Computed values

1. RbSO2H (space group C2/m): r2SCAN theoretical largest gap near EF 4.006 eV, theoretical energy separation between the highest filled and lowest empty states 4.006 eV
2. tetragonal K4RhO5 (potassium rhodium oxide) (space group I4, no. 79), Pd substitutional on Rh, 1-in-4 replacement: r2SCAN theoretical largest gap near EF 0.421 eV, theoretical energy separation between the highest filled and lowest empty states 0.421 eV
3. monoclinic Al5InAs5Sb (space group Cm, no. 8), neutral missing Al atom (site 4 of 5), 36-atom simulation cell: HSE06 theoretical largest gap near EF 1.155 eV, theoretical energy separation between the highest filled and lowest empty states 0.000 eV
4. scheelite-type CaMoO4 (space group I41/a), Rh substituting for Ca, 1 in 8: HSE06 theoretical largest gap near EF 3.003 eV, theoretical energy separation between the highest filled and lowest empty states 3.003 eV, cell spin magnetic moment 3 μ_B, largest single-site spin moment (m_max) 2.460 μ_B; vs measured: undoped CaMoO4 (I41/a): band gap 3.87 eV (powder, optical band gap)